First-principles data

PdNiSi2 (space group Pmn21), (010) surface, 16.1 Å film
functional: LDA
workfunction: 5.01 eV

orthorhombic MoSiO4 (space group #65), (100) slab, 12.7 Å thin film
functional: PBEsol
workfunction: 5.81 eV

TiZrSi2, (100) surface slab, ~7 Å thick, indexed on the ordered crystal's axes
functional: PBE
workfunction: 3.79 eV

orthorhombic nickel germanide, (001) slab, 8.6 Å thin film
functional: PBE
workfunction: 4.45 eV

1T-vanadium ditelluride, atomically thin sheet, 1-layer slab
functional: PBE
workfunction: 4.47 eV
measured: VTe2 (P-3m1): work function 4.7 eV (film, 1 layer, (001) face, 300 K, synchrotron photoemission)

rhombohedral CrTiC2 (space group #166), (11-20) slab, 5.9 Å thin film
functional: PBE
remark: doubtful
workfunction: 4.08 eV

orthorhombic BaSi (barium monosilicide) (space group #63), (001) slab, 10.2 Å thin film
functional: PBE
workfunction: 2.50 eV

cubic SnPtZr (space group #216), (110) slab, 6.8 Å thin film
functional: r²SCAN
workfunction: 4.21 eV

MgAg3 (space group I4/mmm), (100) surface, 6.1 Å film
functional: r²SCAN
workfunction: 4.04 eV

MnSe (manganese selenide), (001) surface slab, with a thickness of about 8 Å
functional: PBEsol
remark: not the ground state
workfunction: 4.36 eV

monoclinic Co3Pt2PdO6 (space group #12), (010) slab, 12.7 Å thin film
functional: PBEsol
workfunction: 4.71 eV

orthorhombic Mo3Ta2 (space group #69), (010) slab, 4.6 Å thin film
functional: PBE
workfunction: 4.56 eV

rhombohedral FePSe3 (space group #148), atomically thin sheet, N = 3 layers
functional: PBE+D3(BJ)
remark: doubtful
workfunction: 4.80 eV

GeSSe, atomically thin sheet
functional: PBEsol
workfunction: 5.82 eV

orthorhombic IrYC2 (space group #38), (010) slab, 11.6 Å thin film
functional: r²SCAN
workfunction: 4.15 eV

Pt2GeSi (space group Pmn21), (100) surface, 3.6 Å film
functional: PW91
workfunction: 4.74 eV